First-principles data

r2SCAN+rVV10 run on defect chalcopyrite Ga2HgSe4 finished: ΔEf = -0.6 eV/atom
r2SCAN, corrected for spin-orbit coupling run on Si2U [I41/amd, #141] finished: ΔEf = -0.4 eV/atom [measured: formation enthalpy -131 kJ/mol, or -0.451 eV/atom (direct-reaction calorimetry)]
optB86b-vdW run on Be2SiO4 [R-3] finished: ΔEf = -2.9 eV/atom [measured: formation enthalpy -2143.1 kJ/mol (phenakite, 298 K)]
LDA run on stibnite S3Sb2 finished: ΔEf = -0.3 eV/atom [measured: formation enthalpy -36 kcal/mol (298 K)]
HSE06 run on mixed-valence perovskite AuCsI3 finished: ΔEf = -0.8 eV/atom
r2SCAN, corrected for spin-orbit coupling run on rock-salt LaSb finished: ΔEf = -1.5 eV/atom [measured: formation enthalpy -261.1 kJ/mol, or -1.353 eV/atom (300 K, direct-reaction isoperibol calorimetry)]
PBE run on B2 LuPd finished: ΔEf = -0.9 eV/atom
r2SCAN+rVV10, corrected for spin-orbit coupling run on K2Se6Sn2Zn [P4/ncc, #130] finished: ΔEf = -0.9 eV/atom
BEEF-vdW run on α-H2Mg [P42/mnm, #136] finished: ΔEf = -0.2 eV/atom [measured: formation enthalpy -75.3 kJ/mol (298.15 K)]
PBEsol run on filled skutterudite CeP12Ru4 finished: ΔEf = -0.8 eV/atom
optB88-vdW run on HoAu3 [Pmmn] finished: ΔEf = -0.8 eV/atom
PBE run on B2 LuIr [Pm-3m] finished: ΔEf = -0.9 eV/atom [measured: formation enthalpy -171 kJ/mol (298 K, high temperature calorimetry)]
r2SCAN-L run on BaHgSe2 [Pmc21, #26] finished: ΔEf = -1.3 eV/atom
r2SCAN run on CsCu2I3 [Cmcm, #63] finished: ΔEf = -0.7 eV/atom
r2SCAN+D4 run on HoNiSb [F-43m, #216] finished: ΔEf = -1.0 eV/atom
PBE+D3 run on KH3Se2O6 [Pbcn] finished: ΔEf = -1.1 eV/atom [measured: formation enthalpy -1329.1 kJ/mol, or -1.1479 eV/atom (polycrystal, 298.15 K, solution calorimetry)]
optB88-vdW run on calcite-type BGaO3 finished: ΔEf = -2.3 eV/atom
r2SCAN+D4 run on GaHfNi2 [Fm-3m, #225] finished: ΔEf = -0.6 eV/atom
r2SCAN+rVV10, corrected for spin-orbit coupling run on InNaTe2 [I4/mcm, #140] finished: ΔEf = -0.7 eV/atom
PBE run on O21Pb4Se6V2 [Fdd2, #43] finished: ΔEf = -1.3 eV/atom
BLYP run on pseudobrookite-type MgO5Ti2 finished: ΔEf = -3.2 eV/atom [measured: formation enthalpy -2509 kJ/mol (298 K, NIST-JANAF thermochemical tables)]
revPBE run on O6RbTe2Y [Pnma, #62] finished: ΔEf = -1.8 eV/atom
PBE+D3 run on CoPt3 [Pm-3m] finished: ΔEf = 0.0 eV/atom
LDA run on Mg3(BO3)2 [Pnnm] finished: ΔEf = -3.0 eV/atom